Simulation summary

formula  symmetry  case  method  remark  result  expt.
Fe2Pd3Ni3  Pm  -  PET-OMat-S (machine-learned potential)  -  G_H 55.20 GPa; VRH Young's modulus 149.1 GPa; Poisson's ratio (Voigt–Reuss–Hill average) 0.351; speed of sound (longitudinal, polycrystalline) 4.951 km/s; polycrystalline transverse sound velocity 2.374 km/s; Debye temperature Θ_D from the average sound velocity 339.2 K  -
La3Al4Ge2  C2/m  -  OFR2  -  calculated band gap 0.00 eV  -
KCoBr3  P63/mmc, No. 194  NM calculation  DFT-LDA  doubtful: it includes the strain energy of another functional's geometry  total energy with respect to the ferromagnetically initialised solution 76.56 meV per Co atom  -
MgHgCdSe3  P3m1  -  GGA-PBEsol  -  E_form -0.65 eV atom⁻¹  -
demicheleite-(I) (BiSI)  -  -  PET-MAD-S 1.6+D3(BJ) (machine-learned potential)  -  V/N 31.0 Å3/atom  volume 29.62 Å³/atom (diffraction)
C2H7ClN4O4Se  P-1, No. 2  -  DFT-LDA  doubtful  effective mass of electrons 3.34 mₑ  -
SnGe11Si2  R3m, No. 160  -  HSE  -  calculated band gap 0.43 eV  -
cubic CaSiO3 perovskite  Pm-3m  -4.5% uniaxial strain along [001]  HSE  -  effective mass of electrons 0.39 mₑ  -
AuAsSe  P21/m, No. 11  pressurized to 6 GPa  GGA-PBEsol  doubtful  DOS within ~0.2 eV of E_F 0.335 states/eV per atom  -
Y2Sb  P4/nmm, No. 129  -  PET-MAD-S 1.6 (machine-learned potential)  without LO-TO splitting  highest phonon wavenumber at q = 0 (without LO–TO splitting) 189 1/cm  -
C6H12P2O8  P-1, No. 2  -  r²SCAN+D3(BJ)  -  E_form -0.65 eV atom⁻¹  -
LiPt4PdSb  P4/mmm  -  PET-MAD-S 1.6 (machine-learned potential)  -  C44 65.05 GPa; Poisson's ratio (Voigt–Reuss–Hill average) 0.319; speed of sound (longitudinal, polycrystalline) 4.049 km/s; polycrystalline transverse sound velocity 2.089 km/s; Debye temperature Θ_D from the average sound velocity 273.7 K  -
MoVS2Se2  P-6m2  -  r²SCAN  doubtful: it includes the strain energy of another functional's geometry  E_form -0.89 eV atom⁻¹  -
Pt3Al5  Cmmm  on the lattice of Pt3Cu5  HISS  -  calculated band gap 0.00 eV  -
YZrFeGe2  C2/m, No. 12  -  MACE-MPA-0 (machine-learned potential)  -  V/N 18.5 Å3/atom  -
NaCaSb  F-43m, No. 216  -  MS2  -  hole effective mass (harmonic mean over directions) 1.740 mₑ; median optical transition energy 3.855 eV  -